First-principles data

ZrNi$_2$Si$_2$ (I4/mmm), +2% biaxial strain parallel to (100), zero out-of-plane strain; HSE12; computed band gap: 0.0 eV
C$_{34}$H$_{26}$ (P$\bar{1}$), external pressure of 1.5 GPa; HSE06+D3(BJ); computed band gap: 2.2 eV
CaNiF$_6$ (R$\bar{3}$); HSE12s; computed band gap: 4.9 eV
alpha-GeSe, +3% biaxial strain parallel to (001), zero out-of-plane strain; r2SCAN+rVV10; computed band gap: 1.2 eV; vs measured: unstrained GeSe (Pnma): band gap 1.2 eV (optical)